DFT results

Q: What does DFT (r2SCAN) give for Pb2NiF6 (space group Cmce)?
A: The magnetic moment is 0.22 μB/atom.

Q: What does DFT-PBEsol give for cubic BaLaNi2S6 (space group Fm-3m, no. 225) (lattice parameters set to CaLaNi2S6 values)?
A: The calculated bandgap energy is 0.00 eV.

Q: What does DFT-PBE give for cubic NiCu (space group Pm-3m, no. 221)?
A: The magnetic moment is 0.12 μB/atom.

Task: estimate the rSCAN result for orthorhombic PtSn4 (space group Ccce, no. 68) ((001)-plane biaxial strain: -3.6%).
Answer: D(E) averaged from about 0.2 eV below to about 0.2 eV above EF 0.267 states/eV per atom

As measured, ScAs (NaCl type, Fm-3m) has a formation enthalpy of -272.7 kJ/mol, or -1.413 eV/atom (298 K).
Task: estimate the MACE-MPA-0 (machine-learned potential) result for cubic ScAs (scandium monoarsenide) (space group F-43m, no. 216).
Answer: enthalpy of formation -0.89 eV per atom

Q: What does PBEsol0 give for Cs2IBr (space group Fm-3m) (+1.6% biaxial strain in the (001) plane, other dimensions held)?
A: The calculated bandgap energy is 5.67 eV.

Q: What does DFT-PBEsol give for MnSn2 (space group Fddd) (remark: not the ground state)?
A: The magnetic moment is 0.78 μB/atom.

Task: estimate the DFT-PBEsol result for trigonal InGaAs2 (space group P3m1, no. 156).
Answer: enthalpy of formation -0.21 eV per atom

Task: estimate the PET-OMat-S (machine-learned potential) result for hexagonal PdNi3In2 (space group P-6m2, no. 187).
Answer: lowest zone-centre optic mode frequency (negative when imaginary) 35.44 cm-1

Task: estimate the DFT (LDA) result for trigonal GeSi5C6 (space group P3m1, no. 156) (+3% axial strain along [11-20] at fixed cross-section).
Answer: mh* (harmonic average over directions) 0.589 m0, total energy per atom referenced to zero strain 13.65 meV/atom and uniaxial stress (+ tensile, − compressive) 13.57 GPa

Q: What does MACE-MPA-0 (machine-learned potential) give for Co2GePd2Si5 (space group P4mm) (remark: doubtful: it relaxed to a cell whose proportions differ from the given one's by over 8%)?
A: The lowest zone-centre optic mode frequency (negative when imaginary) is -83.03 cm-1.

Q: What does DFT (r2SCAN) give for Pb2SnTiO6 (space group R3m)?
A: The enthalpy of formation is -2.05 eV per atom.

Measurements on LaS (Fm-3m) find a band gap of 0 eV (a metal, no gap).
Task: estimate the PBEsol+SOC result for rock-salt lanthanum monosulphide.
Answer: calculated bandgap energy 0.00 eV

Task: estimate the MS2 result for rock-salt lanthanum monoselenide.
Answer: D(E) averaged from about 0.2 eV below to about 0.2 eV above EF 0.593 states/eV per atom and mean carrier speed at the Fermi energy 7.001 10⁵ m/s

Q: What does DFT-PBE give for spinel MnIn2O4?
A: The calculated minimum vertical band gap is 0.223 eV.

Task: estimate the r2SCAN+SOC result for trigonal Ti8Mo4CN3 (space group P-3m1, no. 164) (at a pressure of 4 GPa).
Answer: D(E) averaged from about 0.4 eV below to about 0.4 eV above EF 0.814 states/eV per atom

Q: What does PET-OMAD-S (machine-learned potential) give for trigonal TaNbWC3 (space group P3m1, no. 156) (uniaxial [0001] strain of -1.5%)?
A: The V/N is 10.7 Å3/atom.

Task: estimate the MACE-MPA-0 (machine-learned potential) result for rhombohedral Cd5SeTe4 (space group R3m, no. 160) (remark: without LO-TO splitting).
Answer: highest optical phonon frequency at Γ 173 cm-1

Task: estimate the optB86b-vdW result for rhombohedral Fe2Co2PdPtMnNi (space group R3m, no. 160) (at a pressure of 3 GPa).
Answer: magnetic moment 1.72 μB/atom

Task: estimate the CHGNet 0.3.0 (machine-learned potential) result for Hf6O (space group P-31m).
Answer: V/N 19.6 Å3/atom

Task: estimate the DFT-PBEsol result for rhombohedral In2Ga2SbAs3 (space group R3m, no. 160).
Answer: enthalpy of formation -0.16 eV per atom

In the lab, PtBi (P63/mmc) shows a Debye temperature of 158 K (from the low-temperature heat capacity, on a single crystal).
Q: What does PET-OMat-S (machine-learned potential) give for cubic PtBi (platinum monobismuthide) (space group Pm-3m, no. 221)?
A: The Debye temperature (elastic) is 114.8 K.

In experiments on unstrained GaPO4 (P3121), the band gap is 7.1 eV.
Q: What does HSE06@PBE give for alpha-gallium orthophosphate (space group P3_121, no. 152) ((0001) in-plane biaxial strain of +3.6%, no out-of-plane cell relaxation)?
A: The calculated minimum vertical band gap is 6.790 eV.

Q: What does revPBE give for a two-dimensional structure of WVS2Se2 (lattice parameters set to WMoS2Se2 values)?
A: The magnetic moment is 0.02 μB/atom.

Q: What does DFT (LDA) give for trigonal Ge5S4Se6 (space group P-3m1, no. 164) ((0001)-plane biaxial strain: +3.6%)?
A: The calculated bandgap energy is 0.00 eV.

Q: What does DFT-PBEsol give for wurtzite gallium(III) phosphide (space group P6_3mc, no. 186) (uniaxial [11-20] strain of -0.5%)?
A: The total energy per atom referenced to zero strain is 0.243 meV/atom and the uniaxial stress (+ tensile, − compressive) is -0.717 GPa.

Task: estimate the DFT-PBEsol result for TaSiC2 (space group P63mc).
Answer: D(E) averaged from about 0.2 eV below to about 0.2 eV above EF 0.344 states/eV per atom

Q: What does DFT-PBE give for hexagonal Ti3Mn3Sn2 (space group P-6m2, no. 187) (uniaxial [0001] strain of +0.5%) (remark: doubtful)?
A: The magnetic moment is 0.68 μB/atom.

Task: estimate the rev-vdW-DF2 result for orthorhombic WMo3S6Te2 (space group Imm2, no. 44).
Answer: V/N 20.1 Å3/atom

Q: What does DFT-PBEsol give for tetragonal HfO2 (hafnium dioxide) (space group P4_2/nmc, no. 137) ((001) in-plane biaxial strain of -3%, no out-of-plane cell relaxation)?
A: The total energy per atom referenced to zero strain is 43.14 meV/atom and the mean in-plane stress σ∥ (positive = tensile) is -22.26 GPa.

Q: What does DFT (LDA) give for tetragonal ScTaO4 (scandium orthotantalate) (space group P-4m2, no. 115) (remark: doubtful)?
A: The CBM effective mass is 0.62 m0.

Task: estimate the DFT (LDA) result for WSeS (space group P-6m2) (remark: doubtful: it includes the strain energy of another functional's geometry).
Answer: enthalpy of formation -0.80 eV per atom